Simulation summary

| Formula | Symmetry | experimental value | Functional | ε_elec from r2SCAN |
|---|---|---|---|---|
| orthorhombic NaScGeS4 | Pnma, no. 62 | - | DFT-r2SCAN | 5.69 |
| cubic MgSe | Fm-3m, no. 225 | MgSe (rock-salt, Fm-3m): electronic permittivity = 5.95 | DFT-r2SCAN | 3.86 |
| tetragonal TiO2 | I-42d, no. 122 | TiO2 (rutile, P42/mnm): electronic permittivity = 7.33 (low temperature) | DFT-r2SCAN | 4.03 |
| monoclinic LiPaUO6 | C2/m, no. 12 | - | DFT-r2SCAN | 5.93 |
| rhombohedral Ga2TeSe | R3m, no. 160 | - | DFT-r2SCAN | 7.87 |
| monoclinic CaB2O4 | P21/c, no. 14 | - | DFT-r2SCAN | 3.02 |
| trigonal LaMoN3 | P31c, no. 159 | - | DFT-r2SCAN | 9.76 |
| monoclinic Cs4WS5 | P21/m, no. 11 | - | DFT-r2SCAN | 3.57 |
| orthorhombic Ag3VO4 | Pmn21, no. 31 | - | DFT-r2SCAN | 5.35 |
| BaCO3 | Cmcm | - | DFT-r2SCAN | 2.91 |
| orthorhombic Al2O(P2O7) | Imm2, no. 44 | Al2O(P2O7) (P3221): electronic permittivity = 2.35 (along c, optical value quoted from Weber's handbook) | DFT-r2SCAN | 1.86 |
| monoclinic NbVO5 | Pc, no. 7 | - | DFT-r2SCAN | 6.17 |
| cubic Bi2O3 | I-43d, no. 220 | - | DFT-r2SCAN | 4.05 |
| Na7AgPd4Te7Se | Cm | - | DFT-r2SCAN | 10.42 |
| monoclinic NbPO5 | C2/c, no. 15 | - | DFT-r2SCAN | 4.03 |
| rhombohedral Al(N3)3 | R-3, no. 148 | - | DFT-r2SCAN | 2.19 |